DFT results

In experiments on RuSi (P213), the band gap is 0.31 eV (activated resistivity). According to PBE+D2, B20 RuSi has a calculated band gap of 0.23 eV.
According to vdW-DF, Ta₂WCN₂(010) surface (space group Amm2) (film thickness 7.3 Å) has a calculated band gap of 0.00 eV.